LDA run on PbC [R3̄m] finished: atomic volume = 20.3 A^3/atom
LDA run on MnP-type nickel monosilicide [Pnma], -3% equibiaxial strain in (010) finished: atomic volume = 11.2 A^3/atom; vs experimental value: unstrained NiSi (Pnma): volume = 12.09 Å³/atom (diffraction)
MACE-MPA-0 (machine-learned potential) run on RhCu₃Al₈ [C2], -1.2% equibiaxial strain in (001) finished: atomic volume = 14.9 A^3/atom
MACE-MPA-0 (machine-learned potential) run on CaCo₂ZrO₆ [R32], pressure: 4.5 GPa finished: atomic volume = 10.1 A^3/atom
PBEsol+D3 run on MgBe₂N₂ [P3̄m1] finished: atomic volume = 7.5 A^3/atom; vs experimental value: volume = 7.70 Å³/atom (diffraction)
PBEsol run on PbTiO₃ (PTO) [R3m] finished: atomic volume = 12.3 A^3/atom; vs experimental value: PbTiO3 (P4mm): volume = 12.68 Å³/atom (298 K, diffraction)
WC run on GaAl₃PAs₃ [Cm] finished: atomic volume = 22.3 A^3/atom
PBE run on Cs₂PbZnBr₆ [P4/mmm], pressure: 1.5 GPa finished: atomic volume = 35.3 A^3/atom
LDA run on YInGeMoS₈ [I4̄m2] finished: atomic volume = 23.2 A^3/atom
LDA run on Ge₃C [P6₃mc] finished: atomic volume = 16.6 A^3/atom
PBEsol run on TiNbCo4 [F-43m], +2.4% biaxial strain in the (111) plane finished: atomic volume = 12.4 A^3/atom
r2SCAN run on Ge₅Si₁₁ [Pm], +1% equibiaxial strain in (001) finished: atomic volume = 21.2 A^3/atom
PBE run on Y₂Fe₂Co₁₅ [R3̄m] finished: atomic volume = 12.7 A^3/atom
LAK run on W₆C₅ [C2/m] finished: atomic volume = 11.1 A^3/atom
LDA run on CdTe (cadmium telluride), +1.5% equibiaxial strain in (001) finished: atomic volume = 33.9 A^3/atom; vs experimental value: unstrained CdTe (F-43m): volume = 34.01 Å³/atom (diffraction)
PET-MAD-S 1.6+D3(BJ) (machine-learned potential) run on LiCaAlF6 [P-31m] finished: atomic volume = 11.7 A^3/atom; vs experimental value: LiCaAlF6 (P-31c): volume = 11.63 Å³/atom (diffraction)